Simulation summary

When Mn5FeGe2 (space group Amm2, orthorhombic) is calculated with DFT-r2SCAN, the density of states within about 0.2 eV of the Fermi level is 0.604 states/eV per atom, the spin polarisation near the Fermi level is -25.97 % and the largest spin moment on one atom is 3.599 μB.
We ran DFT-PBE on Zr3TiO6S2 (space group Pm) (remark: doubtful) and found that its hole mass (harmonic mean over directions) is 0.869 m_e.
When Mg3CdZn2O6 (space group P3m1, trigonal) is calculated with DFT-PBEsol, the hole mass (harmonic mean over directions) is 1.194 m_e.
We ran DFT-r2SCAN on B2 MnZn (space group Pm-3m, cubic) (remark: not the ground state; doubtful) and found that its volume is 14.5 Å³/atom. Measurements on it find a volume of 14.47 Å³/atom (diffraction).
When Mo2Re2SSe7 (space group P3m1, trigonal) is calculated with DFT (LDA) (remark: doubtful: it includes the strain energy of another functional's geometry), the formation energy is -0.46 eV/atom.
When ZrSi2O6 (space group C222, orthorhombic) ((001) biaxial strain, ε_∥ = +4.5%, ε_⊥ = 0) is calculated with DFT-PBEsol, the calculated smallest direct gap is 4.537 eV.
We ran DFT-HSE06 on a sheet of Bi2Te2S (+1.2% uniaxial strain along a shortest lattice vector) and found that its ionization potential is 5.96 eV.
We ran DFT-PBEsol on Sn3N4 (space group I-43d, cubic) (under 15 GPa) and found that its volume is 11.9 Å³/atom.
When MoTeSe (space group R3m) (+2% biaxial strain in the (0001) plane) is calculated with DFT-PBEsol, the calculated smallest direct gap is 1.206 eV.
When Li2AuGe (space group F-43m, cubic) (using the Li2AuSn cell parameters) is calculated with DFT-PBEsol (remark: without LO-TO splitting), the highest zone-center phonon is 325 cm-1.
We ran GW (G0W0@PBE) on MgSiN2 (space group R3m, rhombohedral) and found that its calculated band gap is 3.13 eV. When MgSiN2 (wurtzite-type superstructure, orthorhombic, Pna21) is measured, the band gap is 5.6 eV (powder, X-ray absorption and emission spectroscopy).
We ran WC on Ga4PAsSb2 (space group I-4, tetragonal) and found that its volume is 24.9 Å³/atom.
When GaAlNP (space group P3m1) (-1% biaxial strain in the (0001) plane) is calculated with DFT-PBE, the volume is 15.2 Å³/atom.
We ran DFT-PBE on rutile VO2 (space group P42/mnm) (spins alternating (110) planes) and found that its magnetic moment is 0.00 μB/atom.
We ran rev-vdW-DF2 on Sn2GePb (space group P3m1, trigonal) (uniaxial strain ε = -3% along [0001]) and found that its density of states within about 0.2 eV of the Fermi level is 0.186 states/eV per atom, its mean Fermi velocity is 3.826 10⁵ m/s and its uniaxial stress, positive in tension is -1.796 GPa.
We ran r2SCAN+SOC on HfSiO4 (space group F-43m, cubic) and found that its calculated smallest direct gap is 5.349 eV.
We ran DFT-PBEsol on La2PbHfO6 (space group R-3) (+3% biaxial strain in the (0001) plane, other dimensions held) and found that its calculated smallest direct gap is 2.525 eV.
When α-quartz GeO2 (space group P3221) is calculated with DFT-PBE (remark: without LO-TO splitting), the highest zone-center phonon is 882 cm-1. As measured, it has a highest zone-centre phonon of 960 cm⁻¹ (Raman).
We ran DFT-PBEsol on Zn2HgSn (space group Cm, monoclinic) and found that its volume is 20.1 Å³/atom.
We ran DFT-PBE on MnSiN2 (space group Pna2_1, orthorhombic) and found that its lattice constant a is 5.234 Å, its lattice constant b is 6.427 Å, its lattice constant c is 5.115 Å, its density is 4.287 g/cm³, its mean distance to the nearest neighbour is 1.835 Å and its shortest distance from Mn to its first shell of neighbours is 2.081 Å. Measurements on it find a = 5.266, b = 6.519, c = 5.073 Å (orthorhombic wurtzite-derived (beta-NaFeO2 type), 295 K, Pna21 setting, synchrotron powder XRD, on the paper's own axes) and a density of 4.22 g/cm³ (β-NaFeO2 type, directly measured, not X-ray).
We ran SevenNet-l3i5 (machine-learned potential) on MgZnO2 (space group Pmc2_1, orthorhombic) and found that its bulk modulus is 120 GPa.
When Cs2Pb2Br3Cl3 (space group R-3m) (-1% biaxial strain in the (0001) plane) is calculated with DFT-PBEsol, the calculated band gap is 1.52 eV. Measurements on unstrained CsPbBr1.5Cl1.5 (alloy, Pnma) find a band gap of 2.6 eV (diffuse reflectance).
We ran revPBE+D3(BJ) on CsAgCl2 (space group Cmcm, orthorhombic) and found that its calculated band gap is 2.45 eV. In experiments on it, the optical gap is 4.17 eV (powder, UV-vis spectrum).
We ran DFT-PBEsol on Pb2TiNbO6 (space group P4/mmm, tetragonal) (remark: without LO-TO splitting) and found that its highest zone-center phonon is 636 cm-1.
When Na4AuCuP2 (space group C2/m) (+1.5% biaxial strain in the (100) plane) is calculated with SevenNet-0 (machine-learned potential), the volume is 21.3 Å³/atom.
We ran DFT-r2SCAN on pyrochlore In2Ge2O7 (+3.6% biaxial strain parallel to (001)) and found that its volume is 11.1 Å³/atom. Experiment gives unstrained In2Ge2O7 (C2/m) a volume of 12.73 Å³/atom (300 K, diffraction).
When ScIn2AlN4 (space group C2/m, monoclinic) is calculated with DFT-PBE (remark: doubtful: it includes the strain energy of another functional's geometry), the formation energy is -0.49 eV/atom.
We ran DFT-PBE on a sheet of InS (in-plane uniaxial ε = +1.5%, ⊥ shortest lattice translation, other dimensions kept constant) and found that its electron effective mass is 0.24 m_e.
When CaMn2S3 (space group P-3m1) is calculated with DFT-r2SCAN, the formation energy is -1.50 eV/atom.
When AlSb (space group F-43m) is calculated with PBEsol+D3(BJ), the bulk modulus is 58 GPa. Measurements on it find a bulk modulus of 58.2 GPa (zincblende).
When Ru4GeSn (space group P-6, hexagonal) is calculated with PET-OMat-S (machine-learned potential) (remark: without LO-TO splitting), the highest zone-center phonon is 329 cm-1.
We ran DFT (LDA) on HfN (space group P6_3/mmc, hexagonal) and found that its lattice constant a is 3.100 Å, its lattice constant c is 5.349 Å, its density is 14.36 g/cm³ and its mean distance to the nearest neighbour is 2.234 Å. In experiments on HfN (fcc, Fm-3m), the density is 13.84 g/cm³ (theoretical density).